Calculated properties

According to HSEsol, wurtzite ZnO [P63mc] has a calculated smallest direct gap of 2.47 eV, a ρ of 5.84 g cm⁻³ and an energy relative to the most stable decomposition products of -953 meV atom⁻¹. Measurements on it find a band gap of 3.3 eV (adamantine, 300 K) and a density of 5.6 g/cm³ (pigment).
At the HSE06+D3 level, triclinic MnIn2F6 [P-1] shows a calculated smallest direct gap of 3.90 eV, a calculated E_gap with SO coupling of 3.65 eV, a ρ of 5.35 g cm⁻³ and an energy relative to the most stable decomposition products of 22 meV atom⁻¹.
According to HSE06, orthorhombic LaGaO3 [Pnma] has a calculated smallest direct gap of 5.59 eV. As measured, it has a band gap of 4.4 eV.
At the HSE06 level, orthorhombic Ag2(NO3)Cl [Pnma] shows a calculated smallest direct gap of 3.60 eV.
According to HSE06, orthorhombic CaY2O4 [Pnma] has a calculated smallest direct gap of 5.38 eV, a ρ of 4.84 g cm⁻³ and an energy relative to the most stable decomposition products of 69 meV atom⁻¹.
According to HSE06, orthorhombic Sr2MnS3 [Pnma] has a calculated smallest direct gap of 2.99 eV.
According to HSE06, orthorhombic BeSiN2 has a calculated smallest direct gap of 6.67 eV.
At the HSE06 level, monoclinic SrAl2O4 shows a calculated smallest direct gap of 6.09 eV and a calculated E_gap with SO coupling of 6.02 eV. In the lab, it shows an optical gap of 6.5 eV (onset of fundamental absorption in VUV spectra) and a band gap of 6.5 eV.
According to HSE06, monoclinic Ca2AlPN4 [P2_1/m] has a calculated smallest direct gap of 3.25 eV, a ρ of 3.51 g cm⁻³ and an energy relative to the most stable decomposition products of 79 meV atom⁻¹.
At the HSE06 level, orthorhombic CaSi2O5 [Pbam] shows a calculated smallest direct gap of 7.29 eV.
At the HSE06 level, β-SeO2 [Pmc21] shows a calculated smallest direct gap of 5.45 eV and a calculated E_gap with SO coupling of 5.17 eV.
At the HSE06 level, tetradymite-type Bi2Te2Se [R-3m] shows a calculated smallest direct gap of 0.71 eV. When it is measured, the band gap is 0.3 eV.
According to HSE06, Gd2Zr2O7 pyrochlore has a calculated smallest direct gap of 4.79 eV, a ρ of 6.87 g cm⁻³ and an energy relative to the most stable decomposition products of 15 meV atom⁻¹.
At the HSE06 level, TbCuS2 [P21/c] (remark: 4f levels left out) shows a calculated smallest direct gap of 2.18 eV.
According to HSE06, UWO5 [P2221] has a calculated smallest direct gap of 0.48 eV.
According to HSE06, monoclinic Nd2O2(O2) [C2/m] (remark: 4f levels left out) has a calculated smallest direct gap of 5.49 eV and a calculated E_gap with SO coupling of 5.27 eV.
According to HSE06, triclinic Ba3Ga4O9 [P-1] has a calculated smallest direct gap of 4.76 eV, a calculated E_gap with SO coupling of 4.69 eV, a ρ of 5.15 g cm⁻³ and an energy relative to the most stable decomposition products of -30 meV atom⁻¹.
According to HSE06, monoclinic Sr2ZnMoO6 [P2_1/c] has a calculated smallest direct gap of 3.85 eV.
At the HSE06 level, triclinic Cu2WO4 [P-1] shows a calculated smallest direct gap of 2.68 eV, a ρ of 6.52 g cm⁻³ and an energy relative to the most stable decomposition products of 37 meV atom⁻¹. In the lab, Cu2WO4 (P1) shows a band gap of 1.97 eV (powder, diffuse reflectance).
At the r²SCAN0 level, orthorhombic Tl3F5 [Pnma] shows a calculated smallest direct gap of 4.39 eV, a ρ of 8.41 g cm⁻³ and an energy relative to the most stable decomposition products of -13 meV atom⁻¹.
At the HSE06 level, ZnInAsSe [R3m] shows a calculated smallest direct gap of 0.98 eV and a calculated E_gap with SO coupling of 0.85 eV.
At the HSE06 level, orthorhombic Bi2GeO5 [Cmc2_1] shows a calculated smallest direct gap of 3.92 eV and a calculated E_gap with SO coupling of 3.46 eV. Measurements on Bi2GeO5 (orthorhombic, Cmc21) find an optical gap of 3.35 eV (powder, nanostructure, from absorption edge near 370 nm, nanosheet microflowers, UV-vis diffuse reflectance).
According to HSEsol, tetragonal In3AlP4 [I-42m] has a calculated smallest direct gap of 2.05 eV, a calculated E_gap with SO coupling of 2.01 eV, a ρ of 4.34 g cm⁻³ and an energy relative to the most stable decomposition products of 3 meV atom⁻¹. Experiment gives In3AlP4 (alloy, P63mc) a band gap of 2.05 eV (nanostructure, 300 K, cathodoluminescence).
At the HSE06 level, cubic GeSi7 [P-43m] shows a calculated smallest direct gap of 0.95 eV.